First-principles data

Q: What does PBE give for L10 PdFe (pressurized to 7.5 GPa)?
A: The density of electronic states g(E) within roughly 0.2 eV on either side of the Fermi level is 0.643 states/eV per atom, the average Fermi velocity is 4.698 10⁵ m/s, the spin polarization near the Fermi level is -58.02 % and the largest atomic spin magnetic moment is 2.973 μ_B.
Experiment gives PdFe (P4/mmm) at ambient pressure an ordered moment of 3.01 μB (for Fe, extrapolated from room temperature to 0 K, by neutron diffraction).